Co2FeAl (P4/mmm) by PBEsol (remark: doubtful) → density of states within about 0.2 eV of the Fermi level 0.349 states/eV per atom, spin polarisation near the Fermi level 12.59 %
WPt (Cmmm), on the lattice of WAg by LAK → density of states within about 0.2 eV of the Fermi level 1.055 states/eV per atom, mean Fermi velocity 4.891 10⁵ m/s
L10 FePd (P4/mmm) by PBE → density of states within about 0.2 eV of the Fermi level 0.637 states/eV per atom, mean Fermi velocity 4.881 10⁵ m/s, spin polarisation near the Fermi level -58.59 %, largest spin moment on one atom 2.928 μB; vs lab value: ordered moment 3.01 μB (for Fe, extrapolated from room temperature to 0 K, by neutron diffraction)
L12 AlPt3 by LDA → density of states within about 0.2 eV of the Fermi level 0.637 states/eV per atom, mean Fermi velocity 3.947 10⁵ m/s
Co4NiAl5 (P4/m), -3.6% biaxial strain in the (001) plane by TPSS → density of states within about 0.2 eV of the Fermi level 0.445 states/eV per atom, spin polarisation near the Fermi level 17.79 %, largest spin moment on one atom 0.320 μB
MAX-phase Mo2GaC, -2.4% biaxial strain in the (0001) plane by LDA (VWN) → density of states within about 0.2 eV of the Fermi level 0.562 states/eV per atom
CeTe (Fm-3m), +1.5% biaxial strain in the (001) plane by PBE → density of states within about 0.2 eV of the Fermi level 4.080 states/eV per atom, mean Fermi velocity 0.916 10⁵ m/s, spin polarisation near the Fermi level 78.63 %, largest spin moment on one atom 0.838 μB; vs lab value: unstrained CeTe (Fm-3m): ordered moment 0.3 μB (for Ce)
Pt3Zn5 (Pmm2), -0.75% biaxial strain in the (001) plane by optB88-vdW → density of states within about 0.2 eV of the Fermi level 0.324 states/eV per atom
Ti2S3Se (P3m1), on the lattice of Mo2S3Se by LAK → density of states within about 0.2 eV of the Fermi level 0.243 states/eV per atom
Ir3NiGe2Si2 (Pm) by PBE → density of states within about 0.2 eV of the Fermi level 0.273 states/eV per atom
Hf3TiB4 (Cmmm) by PBE → density of states within about 0.2 eV of the Fermi level 0.531 states/eV per atom
Hf4CrN5 (I4/m) by r2SCAN → density of states within about 0.2 eV of the Fermi level 0.327 states/eV per atom, spin polarisation near the Fermi level 22.43 %, largest spin moment on one atom 3.032 μB
CoB (Pnma) by SCAN (remark: doubtful) → density of states within about 0.2 eV of the Fermi level 0.148 states/eV per atom
CdHgTe2 (P-6m2), at 2 GPa by revTPSS (remark: doubtful) → density of states within about 0.2 eV of the Fermi level 0.211 states/eV per atom
In2NSb (P3m1) by PBEsol → density of states within about 0.2 eV of the Fermi level 0.408 states/eV per atom, mean Fermi velocity 4.452 10⁵ m/s
B2 ScRu (Pm-3m) by PBEsol → density of states within about 0.2 eV of the Fermi level 0.902 states/eV per atom, mean Fermi velocity 5.301 10⁵ m/s
Hg3STe2 (P3m1), on the lattice of Cd3STe2 by r2SCAN → density of states within about 0.2 eV of the Fermi level 0.046 states/eV per atom
LiCo3C (Pm-3m), on the lattice of ScCo3C by PBE → density of states within about 0.2 eV of the Fermi level 1.118 states/eV per atom, spin polarisation near the Fermi level -76.55 %, largest spin moment on one atom 0.757 μB
LaZn (Pm-3m) by revPBE → density of states within about 0.2 eV of the Fermi level 0.954 states/eV per atom, mean Fermi velocity 4.494 10⁵ m/s, Drude plasma energy (mean over directions) 5.178 eV, resistivity times mean free path, ρλ (mean over directions) 10.79 10⁻¹⁶ Ω m²
TiWNi2 (P4/mmm) by WC → density of states within about 0.2 eV of the Fermi level 0.964 states/eV per atom, mean Fermi velocity 2.916 10⁵ m/s
ReSSe (P63mc) by PBE+D3(BJ) → density of states within about 0.2 eV of the Fermi level 0.714 states/eV per atom
Zn3P2 (Pn-3m) by PBE → density of states within about 0.2 eV of the Fermi level 0.131 states/eV per atom
AgCu (P4/mmm), +1.5% uniaxial strain along [001] by r2SCAN → density of states within about 0.2 eV of the Fermi level 0.274 states/eV per atom, mean Fermi velocity 10.47 10⁵ m/s
ZrMoCoSi2 (I-4m2), -0.5% biaxial strain in the (001) plane by PBEsol → density of states within about 0.2 eV of the Fermi level 0.934 states/eV per atom, spin polarisation near the Fermi level -29.25 %, largest spin moment on one atom 0.767 μB, energy relative to the unstrained cell 0.467 meV/atom, mean in-plane stress, positive in tension -1.062 GPa
TaWMo2P4 (Pmm2) by revPBE+SOC → density of states within about 0.2 eV of the Fermi level 0.374 states/eV per atom
TiS2 (P-3m1), +3% biaxial strain in the (0001) plane by GFN1-xTB (tight binding) (remark: doubtful: it relaxed to a cell whose proportions differ from the given one's by over 8%) → density of states within about 0.2 eV of the Fermi level 0.474 states/eV per atom, mean Fermi velocity 0.967 10⁵ m/s, energy relative to the unstrained cell 11.97 meV/atom, mean in-plane stress, positive in tension 3.368 GPa
rock-salt CdTe (Fm-3m), -2.25% uniaxial strain along [110] by PBE → density of states within about 0.2 eV of the Fermi level 0.430 states/eV per atom, mean Fermi velocity 5.500 10⁵ m/s
rhombohedral Bi by WC (remark: doubtful) → density of states within about 0.2 eV of the Fermi level 0.064 states/eV per atom
Si2CGe (Pmn21) by GFN1-xTB (tight binding) → density of states within about 0.2 eV of the Fermi level 0.058 states/eV per atom
NiCu2Al3 (P4/mmm) by PBEsol → density of states within about 0.2 eV of the Fermi level 0.224 states/eV per atom
NaAuH2O2 (Pm) by PBEsol → density of states within about 0.2 eV of the Fermi level 0.112 states/eV per atom
hexagonal TiB2 by SCAN → density of states within about 0.2 eV of the Fermi level 0.126 states/eV per atom